DFT results

With MACE-MPA-0 (machine-learned potential), we obtain for RuNi2Cu (space group #160) an energy of formation of 0.15 eV/atom. Calculations on AgCuNiAl (space group F-43m) with PBE yield a density of 7.825 g/cm³, a mean distance to the nearest neighbour of 2.607 Å, a lattice constant a of 6.020 Å and a mean distance from the Al site to its 8 nearest neighbours of 2.607 Å. Calculations on In2GaS3 (space group Immm) (+1.5% biaxial strain in the (001) plane) with PBE yield a lattice constant a of 3.951 Å, a lattice constant b of 5.806 Å, a lattice constant c of 11.66 Å, a density of 4.913 g/cm³, a mean distance to the nearest neighbour of 2.742 Å and a shortest distance from S to its first shell of neighbours of 2.712 Å. With PBE+D3(BJ), we obtain for B2AsSb (space group #115) an elastic Debye temperature of 555.8 K. With PBEsol, we obtain for MoRe (space group #35) (at 3 GPa) a density of states within about 0.2 eV of the Fermi level of 0.907 states/eV per atom. Calculations on SiIn (space group #225) with PET-MAD-S 1.6 (machine-learned potential) yield a volume of 22.0 Å³/atom. Calculations on CdCu3O4 (space group #6) with r2SCAN yield a calculated band gap of 0.00 eV. Calculations on La5AgPb3 (space group #193) with PBE yield a density of states within about 0.4 eV of the Fermi level of 1.019 states/eV per atom. Calculations on C14 HfAl2 (space group #194) (+3% biaxial strain in the (0001) plane) with r2SCAN yield a strain normal to the (0001) plane of -1.566 %. Experimentally, ZnS (P63mc) has a = 3.82, c = 24.96 Å (8H). Experimentally, ZnS (wurtzite, P63mc) has a density of 4.09 g/cm³ (natural mineral). With PBE, we obtain for 8H-ZnS (started as P63mc (form 1)) a lattice constant a of 3.849 Å, a lattice constant c of 25.17 Å, a density of 4.008 g/cm³, a mean distance to the nearest neighbour of 2.357 Å and a shortest distance from Zn to another atom of 2.357 Å. With LDA, we obtain for Ba2PTaO6 (space group #123) a lowest optical phonon at the zone centre (negative if imaginary) of -645.3 cm⁻¹. With rev-vdW-DF2, we obtain for Sn6SSe5 (space group Amm2) a longest distance from Sn to its first shell of neighbours of 3.041 Å. With revPBE, we obtain for RbAu5 (space group #191) a calculated band gap of 0.00 eV. Calculations on NaLiBr2 (space group #123) with PBEsol yield a lowest optical phonon at the zone centre (negative if imaginary) of 47.04 cm⁻¹, a mean electronic relative permittivity of 3.187, a long-wavelength refractive index (mean over directions) of 1.785 and a birefringence (extraordinary less ordinary index) of 0.000. Calculations on Tl4Ga4S3Se5 (space group #156) (+2% biaxial strain in the (0001) plane, other dimensions held) with LDA yield an energy relative to the unstrained cell of 6.131 meV/atom and a mean in-plane stress, positive in tension of 1.870 GPa. When PbSnO3 (Fd-3m) is measured, the volume is 15.39 Å³/atom (diffraction). Calculations on PbSnO3 (space group P4mm) with LDA yield a volume of 13.7 Å³/atom. Calculations on RuFe3Si4 (space group #146) (+1% biaxial strain in the (0001) plane, other dimensions held) with PET-OMat-S (machine-learned potential) yield a lowest optical phonon at the zone centre (negative if imaginary) of 177.5 cm⁻¹. Calculations on Ga4AlP5 (space group #8) (+2% biaxial strain in the (001) plane) with PBEsol yield a hole mass (harmonic mean over directions) of 0.202 m_e. In experiments on Cu (Fm-3m), the shear modulus is 46 GPa (99.90% pure), the C11 is 168.4 GPa (fcc) and the C12 is 121 GPa (fcc, single crystal). With vdW-DF2, we obtain for Cu (space group Fm-3m) a density of states within about 0.2 eV of the Fermi level of 0.296 states/eV per atom, a mean Fermi velocity of 11.54 10⁵ m/s, a shear modulus (Hill average) of 33.37 GPa, an elastic constant C11 of 126.7 GPa and an elastic constant C12 of 94.15 GPa. With PBEsol, we obtain for MgSiP2 (space group #156) a lowest optical phonon at the zone centre (negative if imaginary) of 65.54 cm⁻¹. With HSE06@PBE, we obtain for GeZrO3 (space group #221) a calculated smallest direct gap of 3.012 eV. Calculations on Sn5MgO6 (space group #99) (-0.8% biaxial strain in the (001) plane) with PET-OMat-S+D3(BJ) (machine-learned potential) yield a volume of 16.8 Å³/atom. When ErNiSb (F-43m) is measured, the volume is 20.55 Å³/atom (diffraction). With PBEsol, we obtain for half-Heusler ErNiSb (space group #216) a volume of 20.4 Å³/atom. Measurements on In0.5Al0.5P (zincblende random alloy, F-43m) find a smallest direct gap of 2.6 eV (film, low-temperature optical absorption). Calculations on InAlP2 (space group #160) (at 8 GPa) with SCAN yield a calculated band gap of 1.46 eV.